Calculations on cubic ZnCuScMg [F-43m, No. 216] with DFT-PBEsol yield a density of states N(E) averaged over approximately E_F ± 0.4 eV of 0.528 states/eV per atom.

With OFR2, we obtain for CoOF [P41212] (on the lattice of TiOF) a density of states N(E) averaged over approximately E_F ± 0.4 eV of 0.685 states/eV per atom, a spin polarisation near the Fermi level of 12.06 % and a largest local magnetic moment (spin contribution) of 1.773 Bohr magnetons.

Calculations on orthorhombic Zn11Ca2Ba [Immm, No. 71] (+3.38% shear strain between [001] and [100]) with r²SCAN+SOC yield a density of states N(E) averaged over approximately E_F ± 0.4 eV of 0.333 states/eV per atom.

With BEEF-vdW, we obtain for Zr6B3N2 [C2/m] (on the lattice of Zr6C3N2) a density of states N(E) averaged over approximately E_F ± 0.4 eV of 0.428 states/eV per atom.

With DFT (LDA), we obtain for trigonal ordered HfSe1.75Te0.25 [P3m1, No. 156] (-3% biaxial strain in the (0001) plane) a density of states N(E) averaged over approximately E_F ± 0.4 eV of 0.178 states/eV per atom.

Calculations on cubic CdZnAg4O8 [F-43m, No. 216] (on the lattice of Cu4ZnCdO8) with v2-sregTM (remark: doubtful: the cells may be in different spin or electronic states, so their differences needn't come from the stated change) yield a density of states N(E) averaged over approximately E_F ± 0.4 eV of 0.882 states/eV per atom.

With GFN1-xTB (tight binding), we obtain for trigonal WNb2ZrS8 [P3m1, No. 156] (remark: doubtful: it relaxed to a cell whose proportions differ from the given one's by over 8%) a density of states N(E) averaged over approximately E_F ± 0.4 eV of 0.674 states/eV per atom.

Calculations on hcp Co [P63/mmc, No. 194] (spins up-up-down-down) with SOGGA yield a density of states N(E) averaged over approximately E_F ± 0.4 eV of 1.548 states/eV per atom, a largest local magnetic moment (spin contribution) of 1.363 Bohr magnetons and an energy relative to the state initialized with parallel spins of 114.7 meV per Co atom. When Co (P63/mmc) is measured, the ordered moment is 1.71 μB (powder, for Co).